formula & space group & system & expt. & method & remark & result \\
\hline
MnTcF6 & Fm-3m & spins ferromagnetic & - & HSE06 & - & net spin moment 0.2 μB/atom \\
trigonal NiPd3InSn & P3m1, No. 156 & - & - & PBEsol & - & average DOS within approximately ±0.2 eV of the Fermi level 0.472 states/eV per atom \\
skippenite (Bi2Se2Te) & R-3m, No. 166 & +4.5% isotropic strain within the (11-20) plane & unstrained Bi2Se2Te (tetradymite structure, R-3m): density = 7.94 g/cm³ (from X-ray cell); unstrained Bi2Se2Te (tetradymite-type, R-3m): a = 4.183, c = 29.137 Å & HSE06+D3 & - & lattice parameter c 31.41 Å; density 7.040 g/cm³; average nearest-neighbor distance 2.926 Å; smallest first-neighbour distance of bismuth 2.847 Å; d_max from Bi to its first coordination shell 3.255 Å; strain perpendicular to the (11-20) plane -1.742 % \\
orthorhombic Ag2Al & Pmmn, No. 59 & -0.5% isotropic strain within the (001) plane & - & r2SCAN & - & average DOS within approximately ±0.2 eV of the Fermi level 0.294 states/eV per atom; strain energy Es 0.306 meV/atom; average in-plane stress (σxx + σyy)/2 (tensile > 0) -0.774 GPa \\
GeH2ClI & Pna21 & at 8 GPa & - & HSE06+D3 & - & theoretical bandgap 4.1 eV \\
B20 MnGe & - & uniaxial strain ∥ [001]: +1.5% & unstrained MnGe (P213): band gap = 0 eV (a metal, no gap) & r2SCAN & - & theoretical bandgap 0.0 eV \\
monoclinic ordered Hf0.5Zr0.5V2 & Cm, No. 8 & - & - & PET-OMAD-S (machine-learned potential) & - & bulk modulus B 132 GPa \\
orthorhombic Al5Sb3Te3 & Pmm2, No. 25 & +1% isotropic strain within the (001) plane & - & DD-RSH-CAM & - & theoretical smallest direct gap 1.528 eV \\
tetragonal BaMg2Cd3 & P4/mmm, No. 123 & - & - & PBEsol & - & softest optical mode frequency at q = 0 (negative if unstable) 59.12 1/cm \\
monoclinic InGeS3 & C2/m, No. 12 & - & - & r²SCAN+D3(BJ) & - & mean atomic volume 23 Å3/atom \\
orthorhombic MgYNO & Pca2_1, No. 29 & - & - & PBEsol & - & arithmetic mean of the Voigt and Reuss shear moduli 86.59 GPa; VRH-averaged elastic modulus E 211.6 GPa; Poisson's ratio (Voigt–Reuss–Hill average) 0.222; isotropic aggregate VP 7.163 km/s; transverse sound velocity vt of the polycrystalline aggregate 4.282 km/s \\
rhombohedral ZnMn2TiO6 & R3, No. 146 & - & - & PET-OMat-S (machine-learned potential) & - & mean atomic volume 11 Å3/atom \\
monoclinic Ag2HgSnSTe3 & Cm, No. 8 & +1.6% isotropic strain within the (010) plane & - & evGW@r²SCAN & - & theoretical bandgap 0.3 eV \\
CaCrCoC2 & I-4m2 & spins parallel & - & LDA & - & average DOS within approximately ±0.4 eV of the Fermi level 0.694 states/eV per atom \\
A15 Zr3Au & - & biaxially strained by -3% in the (110) plane, cell otherwise fixed & - & PET-OMat-S (machine-learned potential) & - & strain energy Es 32.91 meV/atom; average in-plane stress (σxx + σyy)/2 (tensile > 0) -8.859 GPa \\
hexagonal TaN & P6_3/mmc, No. 194 & - & TaN (ε, hexagonal, P-62m): band gap = 0 eV (a metal, no gap) & rSCAN & - & theoretical bandgap 0.0 eV \\
tetragonal HfTa4W5 & P4/mmm, No. 123 & - & - & PET-OMAD-S (machine-learned potential) & without LO-TO splitting & highest optical phonon frequency at Γ 195 1/cm \\
rhombohedral Mg2Hg2ZnTe5 & R3m, No. 160 & - & - & HSE06 & - & theoretical bandgap 0.9 eV \\
Pb5HgSeTe5 & P3m1 & - & - & r2SCAN & - & hole effective mass mh* harmonically averaged over directions 1.260 m₀ \\
cubic Laves phase ZrMo2 & - & - & longitudinal speed of sound = 5.73 km/s (on a polycrystal), transverse speed of sound = 2762 m/s (C15 Laves, polycrystal, 0.7% porosity, sample contains 5% Mo, pulse-echo ultrasound) & MACE-MPA-0 (machine-learned potential) & - & isotropic aggregate VP 5.403 km/s; transverse sound velocity vt of the polycrystalline aggregate 2.694 km/s; Debye temperature from elastic constants 341.3 K \\
rhombohedral Sc3Ag3ReSe8 & R-3m, No. 166 & - & - & r2SCAN & - & mean atomic volume 23 Å3/atom \\
monoclinic Ti6CSe2 & C2/m, No. 12 & - & - & r2SCAN & - & average DOS within approximately ±0.2 eV of the Fermi level 0.669 states/eV per atom \\
orthorhombic TiNbMo14 & Cmmm, No. 65 & uniaxially strained by +3% along [001], zero transverse strain & - & PET-MAD-S 1.6 (machine-learned potential) & - & strain energy Es 12.69 meV/atom; uniaxial stress σ (positive in tension) 8.508 GPa \\
CsKIn2Pb2 & P4mm & - & - & HSE06 & doubtful: the k-mesh, or the interpolation on it, may be too coarse & average DOS within approximately ±0.2 eV of the Fermi level 0.104 states/eV per atom \\
hexagonal VZn3 & P6_3/mmc, No. 194 & at the lattice parameters of VAu3 & - & PBEsol+DMFT & - & maximum PM-phase persistent d-shell moment 3.939 μB; largest instantaneous d-shell magnetic moment 4.096 μB \\
CaLaY2Te4 & P2/m & -0.8% uniaxial strain along [001] & - & HSE06 & - & theoretical bandgap 0.0 eV \\
orthorhombic InGa6As5Bi2 & Imm2, No. 44 & - & - & r2SCAN & - & mean atomic volume 26 Å3/atom \\
trigonal CoPtNiSi6 & P3m1, No. 156 & - & - & OFR2 & - & ΔEf -0.4 eV per atom \\
tetragonal CoNi2Ga & P4/mmm, No. 123 & - & - & SevenNet-l3i5 (machine-learned potential) & - & bulk modulus B 182 GPa \\
cubic perovskite CsPbCl3 & - & uniaxial strain ∥ [110]: +2% & unstrained CsPbCl3 (Pm-3m): volume = 35.22 Å³/atom (diffraction) & r2SCAN & - & mean atomic volume 37 Å3/atom \\
orthorhombic Ti3Co5 & Cmmm, No. 65 & - & - & MEAM (force field) & - & arithmetic mean of the Voigt and Reuss shear moduli 61.59 GPa; VRH-averaged elastic modulus E 164.8 GPa; Poisson's ratio (Voigt–Reuss–Hill average) 0.338; isotropic aggregate VP 5.808 km/s; transverse sound velocity vt of the polycrystalline aggregate 2.875 km/s; Debye temperature from elastic constants 417.3 K \\
LaNiGa3 & I4mm & +0.75% uniaxial strain along [001] & - & r2SCAN & - & mean atomic volume 19 Å3/atom \\